First-principles data

| crystal | symmetry | case | functional | remark | result | experiment |
|---|---|---|---|---|---|---|
| AlFe7 | No. 139 | (001) in-plane biaxial strain of +2.4% | LDA | - | density of states within about 0.2 eV of the Fermi level 1.032 states/eV per atom; spin polarisation near the Fermi level 33.28 %; largest spin moment on one atom 2.202 μB; magnetocrystalline anisotropy (positive for an easy axis) -0.056 meV/atom; magnetocrystalline anisotropy per volume (positive for an easy axis) -0.839 MJ/m³; orbital moment of the most magnetic element 0.039 μB | - |
| Ir6Y2B | No. 225 | (001) in-plane biaxial strain of +1% | PBEsol | - | density of states within about 0.2 eV of the Fermi level 0.462 states/eV per atom; energy relative to the unstrained cell 3.794 meV/atom; mean in-plane stress, positive in tension 3.946 GPa | - |
| AlOsRuZr | No. 216 | - | LDA | - | density of states within about 0.2 eV of the Fermi level 0.799 states/eV per atom; mean Fermi velocity 3.933 10⁵ m/s | - |
| PrKS2 | No. 166 | (0001) in-plane biaxial strain of +1.6% | PBEsol | doubtful: the cells may be in different spin or electronic states, so their differences needn't come from the stated change | density of states within about 0.2 eV of the Fermi level 2.134 states/eV per atom; mean Fermi velocity 0.406 10⁵ m/s; energy relative to the unstrained cell 3.762 meV/atom; mean in-plane stress, positive in tension 1.369 GPa | - |
| LuPo | No. 225 | - | TM | - | density of states within about 0.2 eV of the Fermi level 0.649 states/eV per atom; mean Fermi velocity 7.122 10⁵ m/s | - |
| L10 PtFe | - | - | r2SCAN | - | density of states within about 0.2 eV of the Fermi level 0.618 states/eV per atom; mean Fermi velocity 5.311 10⁵ m/s; spin polarisation near the Fermi level -55.07 %; largest spin moment on one atom 3.241 μB | ordered moment = 2.8 μB (for Fe, by neutron diffraction, on a bulk sample) |
| Au4Ti | No. 87 | - | LDA | doubtful: the average over energy may be far from the value at the Fermi level itself, and can even change the other way | density of states within about 0.2 eV of the Fermi level 0.709 states/eV per atom | - |
| Ni2Ru3Mo5 | No. 8 | - | r2SCAN+rVV10 | - | density of states within about 0.2 eV of the Fermi level 0.891 states/eV per atom | - |
| GaAlPt2Ir2Ca4 | No. 5 | - | HISS | - | density of states within about 0.2 eV of the Fermi level 0.341 states/eV per atom | - |
| W2Nb5 | No. 166 | - | PBEsol | - | density of states within about 0.2 eV of the Fermi level 0.966 states/eV per atom | - |
| AlPd3 | No. 139 | - | BLYP | - | density of states within about 0.2 eV of the Fermi level 0.405 states/eV per atom; mean Fermi velocity 6.096 10⁵ m/s | - |
| Mg6AgGa2 | P-62m | on the lattice of Mg6CuGa2 | HSE06 | - | density of states within about 0.2 eV of the Fermi level 0.311 states/eV per atom | - |
| Pd2TiHfGe4 | No. 99 | - | mBEEF | - | density of states within about 0.2 eV of the Fermi level 0.574 states/eV per atom | - |
| PtLa2As2 | No. 194 | (0001) in-plane biaxial strain of +3% | LDA | - | density of states within about 0.2 eV of the Fermi level 0.114 states/eV per atom | - |
| CrPdS4 | No. 10 | - | HLE17 | - | density of states within about 0.2 eV of the Fermi level 0.416 states/eV per atom; spin polarisation near the Fermi level 42.32 %; largest spin moment on one atom 3.194 μB | - |
| Pd2SSe | No. 115 | - | LAK | - | density of states within about 0.2 eV of the Fermi level 0.195 states/eV per atom; mean Fermi velocity 1.833 10⁵ m/s | - |
| CrZr6As2 | No. 189 | 15 GPa | r2SCAN | - | density of states within about 0.2 eV of the Fermi level 0.683 states/eV per atom | - |
| InCuAuHf | No. 216 | - | HSE06 | - | density of states within about 0.2 eV of the Fermi level 0.279 states/eV per atom | - |
| W6Mo | No. 12 | 3 GPa | WC | - | density of states within about 0.2 eV of the Fermi level 0.488 states/eV per atom | - |
| AgPdSb4 | No. 123 | - | r2SCAN | - | density of states within about 0.2 eV of the Fermi level 0.406 states/eV per atom | - |
| In2Cu2NiAgZr2 | No. 115 | - | r2SCAN | - | density of states within about 0.2 eV of the Fermi level 0.246 states/eV per atom | - |
| W3Ta2N5 | No. 38 | (001) in-plane biaxial strain of -1% | r2SCAN | - | density of states within about 0.2 eV of the Fermi level 0.354 states/eV per atom; energy relative to the unstrained cell 5.623 meV/atom; mean in-plane stress, positive in tension -8.489 GPa | - |
| AlB2-type ZrB2 | - | - | LDA | - | density of states within about 0.2 eV of the Fermi level 0.106 states/eV per atom | - |
| LaMn2In2B | P4/mmm | - | BEEF-vdW | - | density of states within about 0.2 eV of the Fermi level 0.649 states/eV per atom; spin polarisation near the Fermi level 35.51 %; largest spin moment on one atom 2.688 μB | - |
| B19 VPt | Pmma | +1.2% uniaxial strain along [100] | r2SCAN | doubtful: the average over energy may be far from the value at the Fermi level itself, and can even change the other way | density of states within about 0.2 eV of the Fermi level 0.976 states/eV per atom | - |
| rock-salt HgO | No. 225 | - | MS1 | - | density of states within about 0.2 eV of the Fermi level 0.394 states/eV per atom; mean Fermi velocity 3.128 10⁵ m/s | - |
| orthorhombic SnTi3 | - | shear strain of +2.25% between the [100] and [010] directions | BEEF-vdW | - | density of states within about 0.2 eV of the Fermi level 1.006 states/eV per atom | - |
| Zn2Ag5Cd | No. 139 | - | LDA | doubtful: the k-mesh, or the interpolation on it, may be too coarse | density of states within about 0.2 eV of the Fermi level 0.295 states/eV per atom | - |
| Cd4SSe2Te | No. 123 | 4.5 GPa | r2SCAN | - | density of states within about 0.2 eV of the Fermi level 0.090 states/eV per atom | - |
| NiAlAsSe | R3m | on the lattice of ZnAlAsSe | BEEF-vdW | - | density of states within about 0.2 eV of the Fermi level 0.863 states/eV per atom; mean Fermi velocity 2.858 10⁵ m/s; spin polarisation near the Fermi level -29.79 %; largest spin moment on one atom 0.801 μB | - |
| PbSiP2 | No. 156 | (0001) in-plane biaxial strain of -4.5% | rev-vdW-DF2 | - | density of states within about 0.2 eV of the Fermi level 0.301 states/eV per atom; mean Fermi velocity 3.479 10⁵ m/s; energy relative to the unstrained cell 43.33 meV/atom; mean in-plane stress, positive in tension -5.644 GPa | - |
| Pd8Ta | No. 139 | - | HSE06 | - | density of states within about 0.2 eV of the Fermi level 0.380 states/eV per atom | - |